[r2SCAN meta-GGA] wolframite-type ScNbO4 (space group P2/c), Se substituting for O (next to 1 Nb and 2 Sc), 1 in 16: computed largest energy gap near the Fermi level = 2.638 eV, computed energy separation between the highest filled and lowest empty states = 2.638 eV [observed: undoped ScNbO4 (monoclinic wolframite-type, P2/c): band gap = 4.8 eV (powder, UV-vis diffuse reflectance)]